First-principles data

Within DFT (PBEsol), TiMoPdSi3 (space group Amm2) is found to have a V/N of 14.7 Å³ per atom.
Within hybrid DFT (HSE06), ordered Hf0.5Zr0.5Pt6In (space group I4/mmm) is found to have a V/N of 16.1 Å³ per atom.
TiZrCN (space group R3m) was studied in DFT (PBEsol), where its V/N equals 11.0 Å³ per atom.
NaMgSb (space group P4/nmm) (under uniaxial strain of +1% in the [110] direction) was studied in DFT (PBEsol), where its V/N equals 27.1 Å³ per atom. In the lab, unstrained NaMgSb (P4/nmm) shows a volume of 27.57 Å³/atom (diffraction).
Within GFN1-xTB (tight binding), Sn2GeSi (space group R-3m) is found to have a V/N of 27.6 Å³ per atom.
L12 ZrPt3 was studied in DFT (PBEsol), where its V/N equals 16.0 Å³ per atom. In the lab, it shows a volume of 15.88 Å³/atom (diffraction).
LuNiGa2 (space group Cmcm) was studied in DFT (r2SCAN), where its V/N equals 16.3 Å³ per atom.
Within SevenNet-0 (machine-learned potential), Ag2ZnCl4 (space group Ama2) is found to have a V/N of 29.8 Å³ per atom.
Within PET-OMat-S (machine-learned potential), TiV3W8 (space group P-4m2) is found to have a V/N of 17.0 Å³ per atom.
Sr2LuRuO6 (space group P4/mmm) was studied in SevenNet-l3i5 (machine-learned potential) (remark: not the ground state), where its V/N equals 13.9 Å³ per atom. Experiment gives Sr2LuRuO6 (P21/c) a volume of 13.36 Å³/atom (diffraction).
Mg3CrN4 (space group C2/m) was studied in MACE-MPA-0 (machine-learned potential), where its V/N equals 11.9 Å³ per atom.
Ga3Cu3SeS5 (space group P31m) was studied in DFT (r2SCAN), where its V/N equals 17.5 Å³ per atom.
Within DFT (r2SCAN), Ga2Al5P4As3 (space group R3m) is found to have a V/N of 21.4 Å³ per atom.
Within DFT (PBEsol), Pd8Mn (space group I4/mmm) (FM) is found to have a V/N of 14.4 Å³ per atom.
Within PET-OMAD-S (machine-learned potential), ordered NiGe0.5Si0.5 (space group P2_1/m) ((001)-plane biaxial strain: +2%) is found to have a V/N of 12.7 Å³ per atom.
Pb4SnSe5 (space group R-3m) (1.5 GPa) was studied in GFN1-xTB (tight binding), where its V/N equals 24.8 Å³ per atom.